chalcopyrite AgFeSe2 by OFR2 => formation energy per atom -0.19 eV/atom
PbCuAsS3 in Pmn21 by r2SCAN-L => formation energy per atom -0.40 eV/atom
K3SbS4 in Cmc2_1 by r2SCANh => formation energy per atom -1.09 eV/atom
rocksalt YSb in Fm-3m by revPBE => formation energy per atom -1.17 eV/atom [experiment: formation enthalpy -53 kcal/mol (NaCl type)]
δ-NaAsSe2 by r2SCAN-L => formation energy per atom -0.63 eV/atom
rutile SnO2 in P4_2/mnm by SCAN => formation energy per atom -1.82 eV/atom [experiment: formation enthalpy -138.8 kcal/mol (rutile)]
chalcopyrite CuInS2 by r2SCAN => formation energy per atom -0.64 eV/atom [experiment: formation enthalpy -221.7 kJ/mol]
HfRh in Pm-3m by PBE0 => formation energy per atom -0.99 eV/atom [experiment: formation enthalpy -191.6 kJ/mol (experimental value quoted from Topor and Kleppa)]
monoclinic GeP in C2/m by PBE0 (remark: it relaxed far from the starting structure) => formation energy per atom -0.03 eV/atom [experiment: formation enthalpy -21 kJ/mol (298.15 K)]
Ti2SnC MAX phase in P6_3/mmc by rev-vdW-DF2 => formation energy per atom -0.79 eV/atom
α-TiPd by optB88-vdW => formation energy per atom -0.56 eV/atom
C14 TaMn2 by AM05 => formation energy per atom -0.28 eV/atom [experiment: formation enthalpy -0.15 eV per atom (give or take 0.026, by direct synthesis calorimetry)]
Cs2ZnGe3Te8 in P212121 by r2SCAN+D4 => formation energy per atom -0.48 eV/atom
LiH in Fm-3m by optB86b-vdW => formation energy per atom -0.47 eV/atom [experiment: formation enthalpy -91 kJ/mol (NaCl type, 298 K)]
orthorhombic YF3 in Pnma by PET-MAD (a learned potential that was trained on r2SCAN), at its own relaxed structure and not DFT's => formation energy per atom -4.51 eV/atom [experiment: formation enthalpy -410.7 kcal/mol (orthorhombic, 298 K)]
scheelite-type PbMoO4 by PBEsol => formation energy per atom -1.85 eV/atom [experiment: formation enthalpy -1060 kJ/mol (solution calorimetry)]